β-MgCl2, S-for-Cl substitution (SCl), under +1% of biaxial strain in the (0001) plane, 1 in 36
functional: MACE-MPA-0+D3(BJ) (machine-learned potential)
substitution energy: 2.55 eV

HfN [Immm]
functional: DFT-PBE
volume: 11.7 Å³/atom
expt.: HfN (Fm-3m): volume 11.53 Å³/atom (diffraction)

YGa3 [P63/mmc], (0001)-oriented surface, 6.8 Å film
functional: DFT-PBE
remark: doubtful: it includes the strain energy of another functional's geometry
surface energy: 0.87 J/m2

WC-type MoN [P-6m2]
functional: AM05
remark: doubtful: it includes the strain energy of another functional's geometry
formation energy: -0.43 eV/atom
expt.: MoN (phase not stated): formation enthalpy -70 kJ/mol

Cu2Al3 [P-3m1]
functional: PBEsol+D3(BJ)
density of states within about 0.2 eV of the Fermi level: 0.286 states/eV per atom

CsPbBr2Cl [P4/mmm]
functional: PET-OMat-S+D3(BJ) (machine-learned potential)
bulk modulus: 22 GPa

CoNiSi4 [R-3m], neutral Co vacancy, 24-atom cell
functional: DFT-r2SCAN
density of states within about 0.4 eV of the Fermi level: 0.219 states/eV per atom

SnWO4 [I41md], (110)-oriented surface, 4.8 Å film
functional: r2SCAN+D3(BJ)
electron affinity: 2.74 eV

SrCaTi2O6 [Fm-3m]
functional: DFT-r2SCAN
shear modulus (Hill average): 119.7 GPa
Young's modulus (Hill average): 297.2 GPa

HfVO4 [P21], neutral Li interstitial (Li(i)), 24-atom cell
functional: PBE+U
net spin moment of the cell: 5 μB
largest spin moment on one atom: 1.673 μB

NbMo2 [P-3m1], (0001)-oriented surface, 11.2 Å film
functional: DFT-PBE
work function: 3.88 eV

chalcopyrite MgSiN2, (110)-oriented surface, 9.8 Å film
functional: DFT (LDA)
ionization energy: 5.47 eV

In2GaAlSe4S2 [P1]
functional: DFT-r2SCAN
formation energy: -0.72 eV/atom

ordered PbTe0.75Se0.25 [Pm-3m]
functional: PET-OMat-S (machine-learned potential)
volume: 34.2 Å³/atom

HfO2 [P42/nmc], (100) surface, 8.9 Å film
functional: rev-vdW-DF2
remark: doubtful: it includes the strain energy of another functional's geometry
surface energy: 1.99 J/m2

ZnGa2O4 [I41/amd]
functional: DFT-PBE
computed widest gap near the Fermi level: 2.587 eV
computed gap between filled and empty levels: 2.587 eV

GaAlAsSb [P3m1], (11-20) surface, 6.2 Å film
functional: DFT-PBEsol
mean distance to the nearest neighbour: 2.488 Å
distance between the film's outermost nuclei: 4.849 Å
shortest distance between two atoms: 2.414 Å

C15 TaV2 [Fd-3m]
functional: DFT-r2SCAN
lattice constant a: 7.109 Å
expt.: a = 7.16 Å (MgCu2 type, neutron diffraction)

ordered Sc0.5In0.5N [C2/m]
functional: DFT-PBEsol
volume: 11.9 Å³/atom

AgCrS2 [R3m], (11-20)-oriented surface, 3.5 Å film
functional: DFT (LDA)
largest spin moment on one atom: 2.947 μB

BaSrTi2O6 [R3m], neutral O vacancy (6-fold site), 30-atom cell
functional: DFT-PBE
remark: doubtful: the moment doesn't fit the electron count, so bands are partly filled on this k-mesh
net spin moment of the cell: 0.792 μB
largest spin moment on one atom: 0.092 μB

Mg3Cd5Hg2S2Se8 [Pm]
functional: DFT (LDA)
remark: doubtful: the gap is so narrow that the bands may be inverted
hole mass (harmonic mean over directions): 0.127 m_e

Sc3In2GaN6 [P2/m]
functional: DFT-PBEsol
mean electron effective mass: 0.49 m_e

Sb2STe2 [P3m1], Se-for-S substitution (SeS) (site 2 of 3), 1 in 9
functional: PBEsol+D3
remark: doubtful: it includes the strain energy of another functional's geometry
substitution energy: 0.07 eV

Co3Fe [Pm-3m], (111)-oriented surface, 4.0 Å film
functional: DFT-PBEsol
work function: 5.01 eV

LaNi2B2C [I4/mmm], (100) surface, 3.8 Å film
functional: DFT-PBE
surface energy: 1.69 J/m2

VCoAg [Imm2]
functional: DFT-PBE
remark: doubtful
volume: 13.9 Å³/atom

PdNiSi2 [Pmn21], (100) surface, 6.8 Å film
functional: DFT-r2SCAN
density of states within about 0.2 eV of the Fermi level: 0.412 states/eV per atom

ordered Hf0.5Zr0.5S2 [P2/m], two-dimensional structure, 3 layers
functional: PBE+D3(BJ)
remark: doubtful
mean electron effective mass: 0.43 m_e

NbPbS2 [P63/mmc], Te-for-S substitution (TeS), 1 in 16
functional: DFT (LDA)
substitution energy: 1.71 eV

Mg2AsCl [R3m], (11-20)-oriented surface, 8.7 Å film
functional: DFT-HSE06
computed smallest direct gap: 1.676 eV

scotlandite (PbSO3), (010)-oriented surface, 5.4 Å film
functional: HSE06@PBE
ionization energy: 6.93 eV